{"compound": "Al2MgSe4", "space_group": "I-4", "method": "r2SCAN+rVV10", "net magnetization [Bohr magnetons per atom]": 0.00}
{"compound": "GeNbY", "space_group": "P4/nmm", "method": "DFT (r2SCAN)", "maximum local moment m_max [μ_B]": 0.23, "magnetisation μ_0M [T]": 0.13, "absolute DOS spin polarization at E_F [%]": 43, "magnetic energy difference ΔE = E_other − E_FM (lowest-energy other order) [meV per magnetic atom]": 7}
{"compound": "AsBa4OSb", "space_group": "I4mm", "method": "DFT (r2SCAN)", "formation enthalpy [eV per atom]": -1.79}
{"compound": "clinocervantite (diantimony tetroxide)", "method": "hybrid DFT (HSE06)", "calculated bandgap [eV]": 3.51, "observed": "SbO2 (phase not stated): optical gap = 2.95 eV (UV spectroscopy)"}
{"compound": "Pd2ScSi2 (101)", "space_group": "I4/mmm", "method": "DFT (r2SCAN)", "surface energy per unit area [J m-2]": 1.58}
{"compound": "BaO (barium monoxide)", "space_group": "P6_3/mmc", "method": "r2SCAN+rVV10", "volume [Å3/atom]": 24.6}
{"compound": "Ruddlesden-Popper barium orthoplumbate", "method": "r2SCAN+rVV10", "shear modulus [GPa]": 49, "modulus of elasticity [GPa]": 126}
{"compound": "Cs2SiP2", "space_group": "Ibam", "system": "(010) surface", "method": "DFT (r2SCAN)", "surface energy per unit area [J m-2]": 0.13}
{"compound": "TbTiSi", "space_group": "P4/nmm", "method": "DFT (r2SCAN)", "remark": "4f moments left out", "maximum local moment m_max [μ_B]": 0.69, "magnetisation μ_0M [T]": 0.04, "absolute DOS spin polarization at E_F [%]": 19, "magnetic energy difference ΔE = E_other − E_FM (lowest-energy other order) [meV per magnetic atom]": -5, "observed": "ordered moment = 8.5 μB (for Tb, 2 K, neutron powder diffraction)"}
{"compound": "KNaO7S2", "space_group": "P-1", "method": "diffusion Monte Carlo on cohesion (with LDA's fixed nodes)", "DMC cohesive energy [eV per atom]": 4.25}
{"compound": "Ca2LaO6Ta", "space_group": "P2_1", "method": "DFT (r2SCAN)", "net magnetization [Bohr magnetons per atom]": 0.00}
{"compound": "C2SeTh2", "space_group": "C2/c", "method": "DFT (r2SCAN)", "formation enthalpy [eV per atom]": -1.11}
{"compound": "CNb3Ni3", "space_group": "Fd-3m", "method": "DFT (r2SCAN)", "maximum local moment m_max [μ_B]": 0.41, "magnetisation μ_0M [T]": 0.16, "absolute DOS spin polarization at E_F [%]": 16, "magnetic energy difference ΔE = E_other − E_FM (lowest-energy other order) [meV per magnetic atom]": 10}
{"compound": "BaMg2P2", "space_group": "P-3m1", "system": "(20-21) surface", "method": "DFT (r2SCAN)", "surface energy per unit area [J m-2]": 0.68}
{"compound": "RbLiMoO4", "space_group": "Cc", "method": "DFT (r2SCAN)", "bulk modulus [GPa]": 23}
{"compound": "Ca5FSi3", "space_group": "I4/mcm", "method": "hybrid DFT (HSE06)", "calculated bandgap [eV]": 0.00}